| Formula | Symmetry | System | Theory | Result | expt. |
|---|---|---|---|---|---|
| IrAl5 | P4/mmm, No. 123 | - | r²SCAN | lattice parameter a 2.858 angstrom; cell parameter along the c axis 11.24 angstrom; volumetric mass density 5.917 g cm⁻³; ⟨dNN⟩ 2.709 angstrom; mean interatomic distance between iridium and its 12 nearest neighbouring atoms 2.677 angstrom | - |
| TaRh2Ni | Amm2 | - | r²SCAN | lattice parameter a 4.316 angstrom; lattice constant b 5.431 angstrom; cell parameter along the c axis 9.362 angstrom; volumetric mass density 13.48 g cm⁻³; ⟨dNN⟩ 2.641 angstrom; mean interatomic distance between tantalum and its 12 nearest neighbouring atoms 2.696 angstrom | - |
| IrGa2 | C2/m, No. 12 | - | r²SCAN | lattice parameter a 9.133 angstrom; lattice constant b 3.038 angstrom; cell parameter along the c axis 7.329 angstrom; volumetric mass density 11.90 g cm⁻³; ⟨dNN⟩ 2.536 angstrom; angle β between the conventional lattice vectors a and c 114.4 ° | - |
| BeCu2SiSe4 | Amm2 | - | r²SCAN | lattice parameter a 3.771 angstrom; lattice constant b 7.543 angstrom; cell parameter along the c axis 11.13 angstrom; volumetric mass density 5.035 g cm⁻³; ⟨dNN⟩ 2.291 angstrom; mean interatomic distance between selenium and its 4 nearest neighbouring atoms 2.349 angstrom | - |
| LaIrPdSb2 | P4/nmm | - | r²SCAN | lattice parameter a 4.635 angstrom; cell parameter along the c axis 10.43 angstrom; volumetric mass density 10.09 g cm⁻³; ⟨dNN⟩ 2.798 angstrom; mean interatomic distance between iridium and its 5 nearest neighbouring atoms 2.613 angstrom | - |
| β-cristobalite SiO2 | I-42d, No. 122 | - | HSE | lattice parameter a 5.035 angstrom; cell parameter along the c axis 7.334 angstrom; volumetric mass density 2.146 g cm⁻³; ⟨dNN⟩ 1.609 angstrom; mean interatomic distance between silicon and its 4 nearest neighbouring atoms 1.609 angstrom | a = 5.07, c = 7.17 Å (β-cristobalite); SiO2 (amorphous, fused quartz): density = 2200 kg/m³ (298 K) |
| MgCN2 | R-3m, No. 166 | - | HSE | lattice parameter a 3.270 angstrom; cell parameter along the c axis 14.10 angstrom; volumetric mass density 2.454 g cm⁻³; ⟨dNN⟩ 1.466 angstrom; mean interatomic distance between magnesium and its 6 nearest neighbouring atoms 2.200 angstrom | a = 3.273, c = 14.128 Å (powder X-ray diffraction) |
| CrFeIr2 | Pmm2, No. 25 | - | r²SCAN | lattice parameter a 2.657 angstrom; lattice constant b 4.134 angstrom; cell parameter along the c axis 4.551 angstrom; volumetric mass density 16.35 g cm⁻³; ⟨dNN⟩ 2.529 angstrom; mean interatomic distance between iridium and its 12 nearest neighbouring atoms 2.616 angstrom | - |
| A15 Nb3Te | - | - | r²SCAN | lattice parameter a 5.269 angstrom; volumetric mass density 9.223 g cm⁻³; ⟨dNN⟩ 2.712 angstrom; mean interatomic distance between niobium and its 14 nearest neighbouring atoms 3.062 angstrom | a = 5.261 Å |
| Cu2GeSe3 | Cc, No. 9 | - | GGA-PBEsol | lattice parameter a 6.758 angstrom; lattice constant b 11.76 angstrom; cell parameter along the c axis 6.807 angstrom; volumetric mass density 5.679 g cm⁻³; ⟨dNN⟩ 2.377 angstrom; angle β between the conventional lattice vectors a and c 109.3 ° | a = 6.77, b = 11.862, c = 6.771 Å (single crystal, 293 K, single-crystal X-ray diffraction, on the paper's own axes); Cu2GeSe3 (Imm2): density = 5.57 g/cm³ |
| KCuC2 | P4_2/mmc, No. 131 | - | HSE | lattice parameter a 4.924 angstrom; cell parameter along the c axis 7.798 angstrom; volumetric mass density 2.225 g cm⁻³; ⟨dNN⟩ 1.881 angstrom; mean interatomic distance between potassium and its 8 nearest neighbouring atoms 3.201 angstrom | a = 4.928 Å (4 K, time-of-flight neutron powder diffraction) |
| Ag2SnP2 | P-3m1, No. 164 | - | r²SCAN | lattice parameter a 3.979 angstrom; cell parameter along the c axis 7.150 angstrom; volumetric mass density 6.715 g cm⁻³; ⟨dNN⟩ 2.643 angstrom; mean interatomic distance between phosphorus and its 7 nearest neighbouring atoms 2.708 angstrom | - |
| ZrTa3Sn2 | Fmm2 | - | r²SCAN | lattice parameter a 5.680 angstrom; lattice constant b 9.535 angstrom; cell parameter along the c axis 9.018 angstrom; volumetric mass density 11.85 g cm⁻³; ⟨dNN⟩ 2.774 angstrom; mean interatomic distance between tin and its 10 nearest neighbouring atoms 2.875 angstrom | - |
| TiW | Pm-3m, No. 221 | - | r²SCAN | lattice parameter a 3.169 angstrom; volumetric mass density 12.09 g cm⁻³; ⟨dNN⟩ 2.745 angstrom; mean interatomic distance between titanium and its 8 nearest neighbouring atoms 2.745 angstrom | - |
| Sc4Cu2ZnAl | R-3m, No. 166 | - | r²SCAN | lattice parameter a 4.676 angstrom; cell parameter along the c axis 22.89 angstrom; volumetric mass density 4.590 g cm⁻³; ⟨dNN⟩ 2.824 angstrom; mean interatomic distance between copper and its 14 nearest neighbouring atoms 3.055 angstrom | - |
| Zr2Co2Ni | Immm | - | r²SCAN | lattice parameter a 3.955 angstrom; lattice constant b 5.032 angstrom; cell parameter along the c axis 7.484 angstrom; volumetric mass density 8.003 g cm⁻³; ⟨dNN⟩ 2.424 angstrom; mean interatomic distance between nickel and its 4 nearest neighbouring atoms 2.411 angstrom | - |
| TmCd3 | Pm-3m, No. 221 | - | GGA-PBEsol | lattice parameter a 4.533 angstrom; volumetric mass density 9.026 g cm⁻³; ⟨dNN⟩ 3.205 angstrom; mean interatomic distance between cadmium and its 12 nearest neighbouring atoms 3.205 angstrom | - |
| ordered Zr2Se0.5S0.5 | C2/m, No. 12 | - | r²SCAN | lattice parameter a 24.96 angstrom; lattice constant b 3.481 angstrom; cell parameter along the c axis 6.033 angstrom; volumetric mass density 6.213 g cm⁻³; ⟨dNN⟩ 2.695 angstrom; angle β between the conventional lattice vectors a and c 103.9 ° | - |
| α-ZrSi | Pnma, No. 62 | - | r²SCAN | lattice parameter a 7.007 angstrom; lattice constant b 3.793 angstrom; cell parameter along the c axis 5.316 angstrom; volumetric mass density 5.609 g cm⁻³; ⟨dNN⟩ 2.601 angstrom; mean interatomic distance between silicon and its 9 nearest neighbouring atoms 2.717 angstrom | a = 6.968, b = 3.778, c = 5.291 Å (diffraction, on the paper's own axes), density = 5.56 g/cm³ (B27 orthorhombic) |
| Cr3Si-type V3Au | - | - | GGA-PBEsol | lattice parameter a 4.808 angstrom; volumetric mass density 10.45 g cm⁻³; ⟨dNN⟩ 2.475 angstrom; mean interatomic distance between vanadium and its 14 nearest neighbouring atoms 2.794 angstrom | a = 4.883 Å (A15) |
| TaFe2Pt | P4/mmm, No. 123 | - | GGA-PBEsol | lattice parameter a 3.807 angstrom; cell parameter along the c axis 3.656 angstrom; volumetric mass density 15.28 g cm⁻³; ⟨dNN⟩ 2.639 angstrom; mean interatomic distance between tantalum and its 12 nearest neighbouring atoms 2.657 angstrom | - |
| ScCu2Al3 | P6/mmm | - | r²SCAN | lattice parameter a 5.201 angstrom; cell parameter along the c axis 3.987 angstrom; volumetric mass density 4.497 g cm⁻³; ⟨dNN⟩ 2.580 angstrom; mean interatomic distance between aluminum and its 8 nearest neighbouring atoms 2.548 angstrom | - |
| TaSe2 | - | sheet | r2SCAN+D3(BJ) | lattice parameter a 3.495 angstrom; ⟨dNN⟩ 2.593 angstrom; vertical height h between the lowest and highest atoms 3.257 angstrom | - |
| VPdPt4 | C2/m, No. 12 | - | r²SCAN | lattice parameter a 4.762 angstrom; lattice constant b 8.326 angstrom; cell parameter along the c axis 4.738 angstrom; volumetric mass density 17.57 g cm⁻³; ⟨dNN⟩ 2.721 angstrom; angle β between the conventional lattice vectors a and c 109.3 ° | - |